Computed values

rev-vdW-DF2 predicts that Te2Se in P63mc has a calculated band gap of 0.27 eV. r²SCAN+rVV10 gives orthorhombic Sb1 Sn1 Y2 in Cmcm a density of 6.10 g/cm³, an energy above competing phases of 14 meV/atom, a cohesive energy of 4.87 eV/atom and a states at Fermi level of 0.35 per eV per atom. In the lab, Nb4 O15 Sr5 (P-3c1) shows an optical gap of 4.04 eV (at an unstated temperature, from the onset of diffuse reflectance, on a powder). r²SCANh predicts that trigonal Nb4 O15 Sr5 in P3̄c1 has a calculated band gap of 4.26 eV. r²SCAN+rVV10 predicts that monoclinic Sc4 Si1 Te3 in P2/c has a net moment of 0.00 μB per atom.